First-principles data

Measurements on bulk CdZnSe2 (alloy, F-43m) find a band gap of 2.1 eV (experimental value quoted from Adachi's 2009 compilation). At the HSE06 level, CdZnSe2 (100) [Pmn21] (4.1 Å film) shows a calculated VBM–CBM gap of 3.32 eV. At the r2SCAN+D3(BJ)-ATM level, Hf2PdCu2 (100) [P4/mbm] (10.2 Å film) shows a work function φ of 3.72 eV. At the MACE-MPA-0 (machine-learned potential) level, La4Fe3CoSn4N4 [I-42m] shows a G_Hill of 25.06 GPa, an isotropic Young's modulus in the Voigt–Reuss–Hill (VRH) scheme of 68.66 GPa, an ω_max(Γ) of the simulation cell of 414.0 cm⁻¹, a LaCoSnN–LaFeSnN mixing energy (P4/nmm endmembers as reference) of 12.44 meV/atom, a ν_VRH of 0.370 and an isotropic aggregate VP of 4.000 km s⁻¹. According to r²SCAN, neutral hydrogen at an interstitial site in Mo5RuPtAl [Pmm2] (32-atom cell) has a maximum host-atom displacement of 0.069 Å. According to r2SCAN+D3(BJ)+SOC, a neutral missing nitrogen atom (site 8 of 8) in YSc5Ga2N8 [Cm] (48-atom cell, from the pure elements) has a defect formation energy of 4.45 eV. According to HSE06, Fr2Te3 [Cmc21] has a calculated direct band gap of 1.358 eV. At the r²SCAN level, rubidium incorporated on the potassium sublattice (6-fold site) in K3ReH6 [Fm-3m] (1 in 12) shows a total magnetization of the cell of 8 μ_B and a maximum spin magnetic moment on a single atom of 1.936 μ_B. According to r2SCAN+rVV10, copper incorporated on the nickel sublattice (site 2 of 3) in PtNi3Ge4 [Pm] (8.33% Cu) has a N(E) within ~0.4 eV of EF of 0.320 states/eV per atom.